DFT results

Formula & Space group & Case & Method & Result & measured \\
\hline
CdSe & I432 & - & hybrid DFT (HSE06) & computed least direct gap 1.50 eV; computed band gap with spin-orbit coupling 1.49 eV & CdSe (P63mc): band gap 1.73 eV (bulk); CdSe (wurtzite, P63mc): band gap 1.73 eV (at Γ) \\
Cu3Nb2N3S & Pc & - & r2SCAN+rVV10 & computed least direct gap 0.14 eV & - \\
Sr$_{3}$Al$_{3}$N$_{5}$ & P$\bar{1}$ & - & hybrid DFT (HSE06) & computed least direct gap 3.58 eV; density 4.29 g/cm³; energy above competing phases -3 meV/atom & - \\
Cu2BeSiTe4 & I-42m & - & hybrid DFT (HSE06) & computed least direct gap 1.06 eV & - \\
HgMn$_{4}$Te$_{4}$ & I4/mmm & - & hybrid DFT (HSE06) & computed least direct gap 2.18 eV; computed band gap with spin-orbit coupling 1.63 eV & - \\
CeVO$_{4}$ & P2$_{1}$/m & - & hybrid DFT (HSE06) & computed least direct gap 1.48 eV & CeVO4 (I41/amd): band gap 1.8 eV (powder, diffuse reflectance) \\
Li$_{3}$FeN$_{2}$ & I$\bar{4}$2d & - & hybrid DFT (HSE06) & computed least direct gap 3.24 eV; density 3.19 g/cm³; energy above competing phases 9 meV/atom & - \\
BaCdPF & R$\bar{3}$m & - & hybrid DFT (HSE06) & computed least direct gap 1.92 eV & - \\
Be$_{19}$B$_{2}$C$_{9}$ & R3m & - & r2SCANh & computed least direct gap 3.61 eV; density 2.49 g/cm³; energy above competing phases 27 meV/atom & - \\
LaScSnO$_{5}$ & P2$_{1}$/c & - & r2SCAN+rVV10 & computed least direct gap 4.26 eV & - \\
Ag2MgZrO4 & P2/m & - & hybrid DFT (HSE06) & computed least direct gap 3.43 eV; computed band gap with spin-orbit coupling 3.11 eV & - \\
Li2MgO2 & Ibca & no spin & r2SCAN+U & computed least direct gap 4.67 eV & - \\
KSbO$_{2}$ & C2/c & - & hybrid DFT (HSE06) & computed least direct gap 2.83 eV & - \\
MgB$_{50}$C$_{2}$ & P$\bar{4}$ & - & hybrid DFT (HSE06) & computed least direct gap 2.51 eV & - \\
RuWO$_{4}$ & P2$_{1}$2$_{1}$2 & - & r2SCAN+U & computed least direct gap 1.07 eV & - \\
Hf$_{2}$Sn$_{4}$Nb$_{2}$O$_{13}$ & P1 & - & r2SCANh & computed least direct gap 2.63 eV; density 6.58 g/cm³; energy above competing phases 55 meV/atom & - \\